Q: What does r²SCAN0 give for triclinic RuZr₁₅Ca₁₆O₄₈ (space group P1̄, no. 2) (remark: the magnetic order is undecided)?
A: The maximum on-site magnetic moment is 1.23 μB and the μ_0M is 0.02 T.

Task: estimate the HSE06+D3 result for hexagonal InS (indium monosulfide) (space group P6₃/mmc, no. 194).
Answer: mean atomic volume 25.4 Å³/atom
In the lab, InS (Pnnm) shows a volume of 23.29 Å³/atom (diffraction).